Cs₂NiI₄ in Cmcm, #63 / r²SCAN+rVV10 / V/N: 42.1 Å^3/atom
Ca₄VO₅ in R-3m, #166 / r²SCAN+U+rVV10 / max. atomic moment: 2.22 μ_B / magnetic polarization J: 0.00 T / E(lowest non-FM order) − E(FM): -188 meV per magnetic atom
Al₂SeS₂ in C2/m, #12 / HSE06 / V/N: 19.8 Å^3/atom
NaAgBi₂O₄ in C2, #5 / r2SCAN / heat of formation: -1.13 eV/atom
SrIrO₄ in P2/c, #13 / r2SCAN / heat of formation: -1.59 eV/atom
ordered In₀.₅Al₀.₅F₂ in Ama2, #40 / PBE / V/N: 27.4 Å^3/atom
Ti₄Co₃Ni₉ in P6₃/mmc, #194 / r2SCAN / max. atomic moment: 1.33 μ_B / magnetic polarization J: 0.19 T / abs(P(EF)): 50 % / E(lowest non-FM order) − E(FM): 39 meV per magnetic atom
rubidium chlorate (RbClO₃) in R3m, #160 / HSE06 / V/N: 18.8 Å^3/atom [lab value: volume = 17.51 Å³/atom (diffraction)]
KNaRu₄As₄ in P4/mmm, #123 / r2SCAN / magnetic moment per atom: 0.00 μ_B/atom
lithium strontium vanadate (LiSrVO₄) in P2₁/c, #14, compare: mixture / PBEsol / PBEsol band gap: 3.88 eV
ordered SrTe₀.₂₅S₀.₇₅ in R-3m, #166 / HSE06 / calculated E_gap: 2.25 eV
SrCu2SiP3 in P42/mmc / r2SCAN / heat of formation: -0.46 eV/atom
CsInTe₃ in P2₁/c, #14 / r²SCAN+rVV10 / V/N: 42.2 Å^3/atom
sodium lutetium tetrafluoride (NaLuF₄) in P3, #143 / r²SCAN0 / calculated minimum direct energy gap: 11.19 eV / density: 6.64 g cm⁻³ / energy above the convex hull of competing phases: -40 meV per atom
TlBiF4 in I41/amd / r2SCAN / heat of formation: -2.33 eV/atom
PdO(OH) in P21 / HSE06 / calculated minimum direct energy gap: 1.20 eV / density: 6.54 g cm⁻³ / energy above the convex hull of competing phases: 137 meV per atom
K₆CuSi₂O₈ in P-1, #2 / r2SCAN / current spin polarization along the optimal direction: 0.0 % / maximal altermagnetic spin-splitting energy: 0.00 eV / average AM spin splitting: 0.000 eV
beryllium molybdate (BeMoO₄) in P3₁21, #152 / r²SCAN+U / heat of formation: -2.28 eV/atom
NaPt₃O₄ in Pm-3n, #223 / r2SCAN / calculated E_gap: 0.00 eV
Sr₃Ga₂P₄ in C2/c, #15 / HSE06 / V/N: 24.9 Å^3/atom
SrCuSb₂ in P4/nmm, #129 / r2SCAN / V/N: 26.4 Å^3/atom
MnCrAsO₆ in P312, #149 / r2SCAN / density: 5.47 g cm⁻³ / cohesion energy: 4.81 eV/atom
BaSeO4 in Pnma / r2SCAN / density: 4.90 g cm⁻³ / energy above the convex hull of competing phases: -149 meV per atom / cohesion energy: 4.53 eV/atom
SrMn₂As₂ in I4/mmm, #139 / r2SCAN / max. atomic moment: 3.88 μ_B / magnetic polarization J: 0.00 T / E(lowest non-FM order) − E(FM): -444.6 meV per magnetic atom [lab value: SrMn2As2 (trigonal CaAl2Si2-type, P-3m1): ordered moment = 3.6 μB (for Mn, neutron diffraction)]